Simulation summary

crystal & space group & system & expt. & functional & V/N [Å^3/atom] \\
\hline
ordered Sc$_{0.5}$Ga$_{0.5}$N & P$\bar{4}$m2 & - & - & PET-MAD-S 1.6 (machine-learned potential) & 12.8 \\
GaBAs2 & R3m & +0.8% biaxial strain in the (0001) plane & - & PET-OMat-S (machine-learned potential) & 18.9 \\
CsCl-type SbIn & Pm$\bar{3}$m & - & SbIn (F-43m): volume = 33.85 Å³/atom (diffraction) & PBE & 27.6 \\
ordered Na$_{0.5}$Li$_{0.5}$NO$_3$ & R$\bar{3}$ & - & - & PBEsol & 10.8 \\
B1 Nb1 V1 & P3m1 & - & - & r2SCAN & 13.1 \\
Al1 B1 N1 P1 & P3m1 & 4 GPa & - & WC & 11.2 \\
C4 Ta3 Ti1 & Pm$\bar{3}$m & - & - & PBEsol & 10.7 \\
C4 Hf1 Nb2 Ta1 & P4/mmm & - & - & r2SCAN & 11.5 \\
alpha-Sn & Fd-3m & +1.2% biaxial strain in the (111) plane & unstrained Sn (Fd-3m): volume = 34.19 Å³/atom (diffraction) & PBE & 37.1 \\
RbScS2 & R-3m & - & volume = 23.98 Å³/atom (293 K, diffraction) & MACE-MPA-0 (machine-learned potential) & 24.7 \\
Al1 Ir1 Ti1 W1 & F$\bar{4}$3m & - & - & PBEsol & 14.5 \\
ordered Sc$_{0.75}$Al$_{0.25}$N & I4/mmm & - & - & PBEsol & 10.5 \\
fluorite calcium fluoride & - & ε_[001] = +0.5%, uniaxial & unstrained CaF2 (Fm-3m): volume = 13.59 Å³/atom (298 K, diffraction) & PBEsol & 13.4 \\
bct indium & - & +1.5% equibiaxial strain in (110) & unstrained In (I4/mmm): volume = 26.14 Å³/atom (diffraction) & PBE+D4 & 26.0 \\
magnesium germanium arsenide & P3m1 & - & - & PET-MAD-S 1.6 (machine-learned potential) & 25.3 \\
fcc zirconium & - & - & Zr (Im-3m): volume = 23.72 Å³/atom (diffraction) & PET-OMAD-S (machine-learned potential) & 22.2 \\
As2 Ba1 Cd2 & C2/m & - & - & PBE & 28.3 \\
titanium trialuminide & Cmmm & - & - & LDA & 15.3 \\
zinc-blende InP & F-43m & - & volume = 25.27 Å³/atom (diffraction) & LDA & 25.1 \\
zinc-blende BP & F-43m & - & volume = 11.77 Å³/atom (diffraction) & WC & 11.6 \\
B11 TiAu & P4/nmm & - & TiAu (Pm-3m): volume = 17.23 Å³/atom (diffraction) & rev-vdW-DF2 & 16.8 \\
B2 TiRu & - & - & volume = 14.42 Å³/atom (diffraction) & PBE & 14.6 \\
tetragonal platinum(II) sulfide & - & - & volume = 18.36 Å³/atom (diffraction) & PET-OMAD-S (machine-learned potential) & 18.3 \\
D022 tantalum trialuminide & - & - & volume = 15.75 Å³/atom (293 K, diffraction) & r2SCAN & 15.6 \\